Simulation summary

crystal	symmetry	case	measured	method	remark	average volume per atom [Å³/atom]
Mn$_2$P$_2$S$_3$Se$_3$	Cm, no. 8	-	-	DFT (LDA)	-	20.3
ZrRu3C	Pm-3m	-	-	DFT (PBEsol)	-	13.3
HfTi$_2$SiO$_8$	Pmmm, no. 47	at 2.5 GPa	-	DFT (PBEsol)	-	10.2
NaS	P6$_3$/mmc, no. 194	initialized in the NiAs-type phase	NaS (R-3m): volume = 26.23 Å³/atom (diffraction)	DFT (PBE)	-	20.6
WP	P$\bar{6}$m2, no. 187	uniaxial strain ∥ [11$\bar{2}$0]: -2%	unstrained WP (Pnma): volume = 14.39 Å³/atom (diffraction)	DFT (PBE)	-	14.5
chalcopyrite MgSiN$_2$	-	at 2.5 GPa	-	PET-OMat-S (machine-learned potential)	-	10.7
WReO6	P4/mmm	-	-	DFT (PBEsol)	-	13.6
wurtzite InP	P6$_3$mc, no. 186	biaxial ε$_∥$ = -1%, (0001) plane	unstrained InP (F-43m): volume = 25.41 Å³/atom (diffraction)	WC	-	25.2
SrCaCr2Bi4	P4mm	-	-	DFT (PBE)	not the ground state	29.5
CuMnO$_2$	P$\bar{1}$, no. 2	at 10 GPa	CuMnO2 (C2/m) at ambient pressure: volume = 11.38 Å³/atom (diffraction)	DFT (PBEsol)	-	10.3
Si5C7	Amm2	-	-	rev-vdW-DF2	-	13.2
Zr2Fe	I4/mcm	+1.5% uniaxial strain along [100]	unstrained Zr2Fe (I4/mcm): volume = 19.01 Å³/atom (diffraction)	DFT (r2SCAN)	-	18.6
InBN$_2$	P$\bar{6}$m2, no. 187	-	-	rev-vdW-DF2	-	16.9
YSc$_2$GaN$_4$	I$\bar{4}$m2, no. 119	-	-	DFT (PBEsol)	-	11.7
Zn$_3$O$_4$	Fd$\bar{3}$m, no. 227	-	-	PET-OMat-S (machine-learned potential)	-	11.1
In$_8$P$_3$As$_2$Sb$_3$	Pm, no. 6	biaxial ε$_∥$ = +3%, (100) plane	-	SevenNet-0 (machine-learned potential)	-	31.8
cristobalite-type BPO4	I-4	-0.5% uniaxial strain along [110]	unstrained BPO4 (I-4): volume = 10.38 Å³/atom (diffraction)	DFT (r2SCAN)	-	10.5
ordered Mg$_{0.25}$Zn$_{0.75}$O	I$\bar{4}$2m, no. 121	-	-	DFT (PBEsol)	-	11.8
RuCuAl	F$\bar{4}$3m, no. 216	-	-	PET-OMat-S (machine-learned potential)	-	15.2
Co2GeSi	P4/mmm	at 8 GPa	-	SevenNet-l3i5 (machine-learned potential)	-	11.2
TaIrSi$_2$	Pmn2$_1$, no. 31	biaxial ε$_∥$ = +1.5%, (001) plane	-	DFT (PBE)	-	14.8
ordered Hf$_{0.5}$Ti$_{0.5}$O$_2$	Pmn2$_1$, no. 31	-	-	DFT (PBEsol)	-	18.5
NaInW2O8	P2	-	NaInW2O8 (P2/c): volume = 12.27 Å³/atom (diffraction)	DFT (r2SCAN)	-	12.1
Bi$_2$TiWO$_8$	C2, no. 5	-	-	PET-MAD-S 1.6 (machine-learned potential)	-	12.8